1. aluminium oxide (space group R-3), under uniaxial strain of -1% in the [0001] direction: PBE+D3(BJ) lowest zone-center optical phonon frequency (negative if imaginary) 274.3 cm-1, one-third of the trace of the high-frequency dielectric tensor 3.154, n∞ (orientational average) 1.776, extraordinary minus ordinary refractive index -0.048 [lab value: unstrained Al2O3 (phase not stated): electronic permittivity = 3.1 (square of refractive index), refractive index = 1.77 (approximate), size of the birefringence = 0.008]
2. HfVMo₂ (space group P2/m): SevenNet-l3i5 (machine-learned potential) (remark: without LO-TO splitting) maximum zone-center phonon frequency (no LO-TO splitting) 237 cm-1
3. InGaS2 (space group P-6m2): MACE-MPA-0+D3(BJ) (machine-learned potential) lowest zone-center optical phonon frequency (negative if imaginary) 17.09 cm-1
4. KCl (space group P63/mmc): PBEsol+D3 volume 37 Å³ per atom [lab value: KCl (Fm-3m): volume = 31.15 Å³/atom (diffraction)]
5. Ti₃Mo₃Al₂C₄ (space group P-3m1): PET-MAD-S 1.6 (machine-learned potential) volume 12 Å³ per atom
6. 2H-tungsten diselenide, under biaxial strain of -1.2% in the (0001) plane: PBE+D3(BJ) a-axis length 3.238 angstrom, c lattice constant 12.83 angstrom, ρ 9.741 g cm⁻³, mean nearest-neighbour (NN) spacing 2.527 angstrom, min. Se–1NN distance 2.527 angstrom, d_max from Se to its first coordination shell 2.527 angstrom [lab value: unstrained WSe2 (2H hexagonal, P63/mmc): a = 3.282, c = 12.96 Å (quoted from earlier work); unstrained WSe2 (hexagonal, P63/mmc): density = 9 g/cm³]
7. α-CsCl (space group Pm-3m), +0.5% biaxial strain in the (001) plane: PET-OMat-S (machine-learned potential) strain energy Es 0.210 meV/atom, half-trace of the in-plane stress tensor (compression negative) 0.178 GPa
8. BaSrZrSnO₆ (space group F-43m), under biaxial strain of -0.8% in the (001) plane: DFT-PBEsol ρ 6.380 g cm⁻³, mean nearest-neighbour (NN) spacing 2.213 angstrom, min. O–1NN distance 2.035 angstrom, d_max from O to its first coordination shell 2.075 angstrom, strain perpendicular to the (001) plane 0.464 %
9. Ge2SbScSe5, sheet, +2% biaxial strain in its plane: DFT-HSE06 (remark: doubtful) IP 5.3 eV
10. Zr₂TaMoC₄ (space group C2/m), under biaxial strain of -3% in the (100) plane: PET-OMat-S (machine-learned potential) strain energy Es 36.99 meV/atom, half-trace of the in-plane stress tensor (compression negative) -17.42 GPa
11. Fe₃CoPtNi (space group P3m1): DFT-r2SCAN density of states within about 0.2 eV of the Fermi energy 0.596 states/eV per atom, spin polarization near the Fermi level -58.24 %, largest local spin magnetic moment μ_spin 2.886 μ_B
12. In₂GaTe₂Se (space group Immm), under uniaxial strain of +3% in the [010] direction: PET-MAD-S 1.6 (machine-learned potential) volume 28 Å³ per atom
13. Ni₃In₂Bi₂ (space group C2/m), under biaxial strain of +1.5% in the (100) plane: AM05 density of states within about 0.2 eV of the Fermi energy 0.534 states/eV per atom
14. ReMoO₆ (space group P4/mmm): DFT (LDA) (remark: doubtful) mean nearest-neighbour (NN) spacing 1.857 angstrom, min. Re–1NN distance 1.849 angstrom
15. potassium hexabromorhenate(IV) (space group Fm-3m), cell parameters taken from K₂ReCl₆: PET-OMat-S (machine-learned potential) Hill shear modulus 11.06 GPa, Young's modulus E in the Hill approximation 29.73 GPa, elastic stiffness constant C11 40.76 GPa, elastic stiffness constant C12 27.30 GPa, elastic stiffness constant C44 15.42 GPa, Poisson's ratio (Voigt–Reuss–Hill average) 0.344
16. TiCoCu₂ (space group Pmmm): DFT-PBE heat of formation 0.0 eV atom⁻¹
17. WTa₂ (space group Fmmm): SevenNet-0 (machine-learned potential) heat of formation -0.1 eV atom⁻¹
18. GaAl₂PAs₂ (space group P3m1), at a pressure of 0.5 GPa: HSE06@PBE calculated band gap 1.9 eV
19. CdSnO3 (space group C2/m), -3% biaxial strain in the (001) plane: DFT-PBE volume 13 Å³ per atom
20. Hf₂TiN₃ (space group Immm), under biaxial strain of +3% in the (010) plane: DFT-PBEsol density of states within about 0.2 eV of the Fermi energy 0.384 states/eV per atom, strain energy Es 34.59 meV/atom, half-trace of the in-plane stress tensor (compression negative) 16.20 GPa
21. Sr2ZrRuO6 (space group P4/mmm): DFT-PBEsol density of states within about 0.2 eV of the Fermi energy 0.416 states/eV per atom, spin polarization near the Fermi level 8.79 %, largest local spin magnetic moment μ_spin 0.511 μ_B
22. 4H-SiC (space group P63mc), +3.6% shear strain between [11-20] and [1-100]: GFN1-xTB (tight binding) strain energy Es 6.250 meV/atom, shear stress τ 4.925 GPa
23. TaNbCo4 (space group P-6m2): DFT-PBE volume 13 Å³ per atom
24. BaPbZr₂O₆ (space group P4/mmm): DFT-PBEsol ρ 7.201 g cm⁻³, a-axis length 4.158 angstrom
25. TiAlC2 (space group P4/mmm): DFT-r2SCAN elastic Debye temperature θD 829.0 K
26. CsCl-type ruthenium aluminide: DFT-PBEsol volume 13 Å³ per atom [lab value: volume = 13.39 Å³/atom (diffraction)]
27. KLaHf₂O₆ (space group P4/mmm): PBE0@PBE calculated band gap 5.9 eV
28. Sr₂HfTiO₆ (space group P4/mmm), under uniaxial strain of -1% in the [100] direction: DFT-PBEsol electron effective mass m* 0.60 m0
29. Sn3PbSe2Te2 (space group I4/mmm), -1.5% biaxial strain in the (001) plane: DFT (LDA) strain energy Es 7.078 meV/atom, half-trace of the in-plane stress tensor (compression negative) -2.602 GPa
30. C15 HfW2 (space group Fd-3m), +3% uniaxial strain along [111], other dimensions held: DFT-PBE mean nearest-neighbour (NN) spacing 2.858 angstrom, min. Hf–1NN distance 3.162 angstrom, d_max from Hf to its first coordination shell 3.394 angstrom
31. TlNaI₂ (space group P4/mmm): DFT-PBEsol volume 34 Å³ per atom
32. LuAuSn (space group F-43m), at 3 GPa: DFT-r2SCAN (remark: without LO-TO splitting) maximum zone-center phonon frequency (no LO-TO splitting) 150 cm-1